Calculated properties

Calculations on C7H3ClN2O2 (P-1) (pressurized to 1.5 GPa) with DD-PBE0 yield a theoretical lowest direct band-gap energy E_dir of 5.013 eV. With optPBE-vdW, we obtain for Al6As8GaIn (Cm) a theoretical lowest direct band-gap energy E_dir of 1.086 eV. With HSE, we obtain for OSSb (I4/mmm) (lattice parameters set to SbSeO values) a theoretical lowest direct band-gap energy E_dir of 1.119 eV. Calculations on Ca2AsI (P3m1) (+2.25% shear strain between [0001] and [1-100]) with GW (G0W0@PBE) yield a theoretical lowest direct band-gap energy E_dir of 2.963 eV. Calculations on C10H8N2S2 (P21/c) (at 1.5 GPa) with GW (G0W0@r2SCAN) yield a theoretical lowest direct band-gap energy E_dir of 4.817 eV. Calculations on B4CCl6O (R3m) (pressurized to 1.5 GPa) with HSE06+D3 yield a theoretical lowest direct band-gap energy E_dir of 5.373 eV. Calculations on AlO4W (C2/m) with HSE yield a theoretical lowest direct band-gap energy E_dir of 2.415 eV. With r²SCAN, we obtain for AsGa3In3P5 (P3m1) (uniaxial [1-100] strain of +2%, laterally clamped) a theoretical lowest direct band-gap energy E_dir of 0.857 eV. Calculations on beta-O5V2 (uniaxial strain ε = +1% along [010]) with rev-vdW-DF2 yield a theoretical lowest direct band-gap energy E_dir of 1.654 eV. In experiments on unstrained O5V2 (Pmmn), the smallest direct gap is 2.3 eV (powder, diffuse reflectance). With QSGW, we obtain for As2CsMg3PZn (Pmm2) (under biaxial strain of -1.5% in the (010) plane) a theoretical lowest direct band-gap energy E_dir of 1.948 eV and a median optical transition energy E_med of 5.167 eV. With vdW-DF3-opt2, we obtain for 15R-SZn (uniaxial [0001] strain of +1.5%, laterally clamped) a theoretical lowest direct band-gap energy E_dir of 1.816 eV. Experimentally, unstrained SZn (zincblende, F-43m) has a band gap of 3.7 eV (300 K). Calculations on K3Se3TaTe (Cmc21) with HSE12s yield a theoretical lowest direct band-gap energy E_dir of 2.513 eV.